First-principles data

1. SiGe4 [#166], -2% equibiaxial strain in (11-20): Tersoff (force field) E(ε) − E(0) 10.47 meV/atom, average in-plane stress (tensile positive) -3.919 GPa
2. Fe7Sn [#139], -1% [001] uniaxial strain: PET-OMat-S (machine-learned potential) E(ε) − E(0) 0.216 meV/atom, uniaxial stress (tension positive) -0.602 GPa
3. plutonium monotelluride (PuTe) [#221]: DFT (PBEsol) elastic stiffness coefficient c12 42.63 GPa, elastic stiffness coefficient c44 39.16 GPa, maximum site-projected spin moment 5.375 μ_B, Poisson's ratio (Hill) 0.261, polycrystalline longitudinal elastic wave velocity v_l 3.154 km/s, polycrystalline transverse sound velocity 1.794 km/s
4. ruthenium diselenide (RuSe2) [#136]: hybrid DFT (HSE06) computed bandgap 0.00 eV [experiment: RuSe2 (pyrite, Pa-3): optical gap 1.0 eV (polycrystal)]
5. CsRbReO4 [I-4]: DFT (r2SCAN) heat of formation -1.83 eV atom⁻¹
6. MgZnIn [#12]: DFT (PBEsol) heat of formation -0.06 eV atom⁻¹
7. PbFCl-type lanthanum fluorosulfide, -0.5% equibiaxial strain in (001): hybrid DFT (HSE06) computed bandgap 2.15 eV [experiment: unstrained LaSF (P4/nmm): optical gap 2.8 eV (at an unstated temperature)]
8. MnCo2 [#227]: DFT (r2SCAN) theoretical density 7.822 g cm⁻³, mean nearest-neighbor separation 2.485 Å, unit cell dimension a 6.645 Å, mean Mn-site bond distance (CN = 16) 2.786 Å
9. Li7TaO6 [R3], +3% shear strain between [11-20] and [1-100]: hybrid DFT (HSE06) computed direct band gap 6.356 eV, directionally averaged hole effective mass (harmonic mean) 1.152 m_e, E(ε) − E(0) 1.435 meV/atom, tangential stress 1.641 GPa
10. Mo2V2C3 [#160], 4 GPa: DFT (r2SCAN) unit cell dimension a 2.954 Å, unit cell dimension c 28.78 Å, theoretical density 7.552 g cm⁻³, mean nearest-neighbor separation 2.071 Å, distance from vanadium to the closest atom in its first coordination shell 2.004 Å, longest V bond length in the first coordination shell 2.097 Å
11. Ca2LaNbO6 [#14], -1% [001] uniaxial strain: DFT (r2SCAN) longest Nb bond length in the first coordination shell 2.028 Å, mean transverse normal strain 0.313 %
12. Mg2CdZnS4 [#156], -1.2% equibiaxial strain in (0001): DFT (r2SCAN) directionally averaged hole effective mass (harmonic mean) 0.683 m_e, E(ε) − E(0) 2.487 meV/atom, average in-plane stress (tensile positive) -1.394 GPa
13. Cu2MnGeSe4 [Pmn21]: MACE-MPA-0 (machine-learned potential) heat of formation -0.31 eV atom⁻¹
14. PdTeO3 [P21/m]: hybrid DFT (HSE06) energy at which optical absorption first reaches 10 per micrometre 3.322 eV, reflectance at 589 nm 17.06 %, real refractive index (589 nm) 2.407, extinction coefficient at 589 nm 0.000, real refractive index (193 nm) 2.037, extinction coefficient at 193 nm 1.166
15. Pb2ZrO2Se2 [I4/mmm], +3% uniaxial strain along [110]: r2SCAN+SOC effective mass of electrons 0.32 m_e
16. Zr4Co5Ag3Sn4 [#215]: DFT (r2SCAN) theoretical density 8.915 g cm⁻³, mean nearest-neighbor separation 2.760 Å, unit cell dimension a 6.476 Å, mean Co-site bond distance (CN = 8) 2.790 Å